Calculations on SrMg4O5 (C2/m) (ε_biax = +4.5% in the (001) plane, all other strains zero) with DFT-HSE06 yield a calculated smallest direct gap of 4.454 eV.
With PBEsol0, we obtain for C8H7ClO2Ru (P-1) (at 4 GPa) a calculated smallest direct gap of 4.634 eV.
With M06-SX, we obtain for Pb3CdSSe3 (Imm2) (+2% uniaxial strain along [100], other dimensions held) a calculated smallest direct gap of 1.744 eV.
Calculations on LiAlTe2 (I-42d) with GW (G0W0@PBE) yield a calculated smallest direct gap of 3.229 eV.
With HSE06@PBE, we obtain for Ca2NCl (R-3m) a calculated smallest direct gap of 3.705 eV.
With N12-SX, we obtain for Bi2Te3 (C2/m) a calculated smallest direct gap of 1.092 eV. Experiment gives Bi2Te3 (R-3m) a smallest direct gap of 0.18 eV.
With DFT (LDA), we obtain for tetragonal MgF2 a calculated smallest direct gap of 6.732 eV. Experimentally, it has a band gap of 12.2 eV.
With HISS+SOC, we obtain for SrSb4O6Br2 (I4/mmm) (-1.5% isotropic strain within the (001) plane) a calculated smallest direct gap of 2.127 eV.
Calculations on HfTiFe3As2 (R3m) with DFT-HSE06 yield a calculated smallest direct gap of 1.742 eV and a median energy of the optical transitions of 3.974 eV.
With DFT-HSE06, we obtain for In3Al2P5 (R3m) (-3% isotropic strain within the (11-20) plane) a calculated smallest direct gap of 2.075 eV. When In3Al2P5 (alloy, P63mc) is measured, the band gap is 2.23 eV (nanostructure, 300 K, photoluminescence).
With M05-2X, we obtain for La3CuHfS7 (P63) a calculated smallest direct gap of 5.219 eV.
Calculations on rock-salt CdS with revM11 yield a calculated smallest direct gap of 7.757 eV. In the lab, CdS (hexagonal, P63mc) shows a band gap of 2.53 eV.
With SCC-DFTB+LJ (tight binding), we obtain for C4H10O (P1) a calculated smallest direct gap of 11.48 eV.
Calculations on YTaIr2Sb2 (Pmn21) with r²SCAN0 yield a calculated smallest direct gap of 2.673 eV.
With DFT-PBEsol, we obtain for ScAl3N4 (R3m) a calculated smallest direct gap of 3.171 eV.
With r²SCAN+rVV10, we obtain for C2H9N4O4Sb (Cc) a calculated smallest direct gap of 3.910 eV.
With rev-vdW-DF2, we obtain for MoSe2 (P-6m2) (pressurized to 2 GPa) a calculated smallest direct gap of 1.475 eV. As measured, MoSe2 (2H, P63/mmc) at ambient pressure has a smallest direct gap of 1.6 eV.
Calculations on Cd5Zn2Se7 (R3m) (+1% isotropic strain within the (0001) plane) with DFT-HSE06 yield a calculated smallest direct gap of 1.590 eV, an energy relative to the unstrained cell of 1.244 meV/atom and a mean in-plane stress, positive in tension of 0.911 GPa.
Calculations on MgS (Cmcm) with DD-RSH-CAM yield a calculated smallest direct gap of 4.918 eV.
With mBJ, we obtain for Y5Ga3N8 (C222) a calculated smallest direct gap of 2.021 eV.
Calculations on C28H26N4S4 (P-1) with r²SCAN+D3(BJ) yield a calculated smallest direct gap of 0.915 eV.
Calculations on SiCl3 (R-3) with PBEsol+D3 yield a calculated smallest direct gap of 4.974 eV.
With DD-RSH-CAM, we obtain for PbBi2HfO6 (R3) a calculated smallest direct gap of 4.015 eV and a median energy of the optical transitions of 7.537 eV.
Calculations on Ge6TeSe3S2 (P1) with WC yield a calculated smallest direct gap of 0.217 eV.
With DFT-HSE06, we obtain for W2MoSe2Te4 (P3m1) a calculated smallest direct gap of 0.455 eV.
With SCC-DFTB+LJ (tight binding), we obtain for C11H7N (P21) (ε_biax = +2.25% in the (001) plane, all other strains zero) a calculated smallest direct gap of 3.177 eV.
With DFT-PBEsol, we obtain for orthorhombic-I ZrO2 (Pbca) (+1.6% biaxial strain in the (001) plane, other dimensions held) a calculated smallest direct gap of 3.763 eV. Experiment gives unstrained ZrO2 (monoclinic, P21/c) a smallest direct gap of 5.3 eV (electron energy loss spectroscopy).
Calculations on HfS2 (P42/nmc) with r²SCAN+rVV10 yield a calculated smallest direct gap of 1.079 eV.
Calculations on Cd3ZnS2Te2 (R3m) (-1% biaxial strain in the (0001) plane) with TPSS yield a calculated smallest direct gap of 0.257 eV.
Calculations on Sn2MgO3 (Pmn21) with SCAN yield a calculated smallest direct gap of 1.562 eV.
Calculations on Ga2AlB2P5 (R3m) with DFT-HSE06 yield a calculated smallest direct gap of 1.572 eV.
With DFT-HSE06, we obtain for LaScAl2O6 (P-3m1) a calculated smallest direct gap of 5.462 eV and a median energy of the optical transitions of 10.63 eV.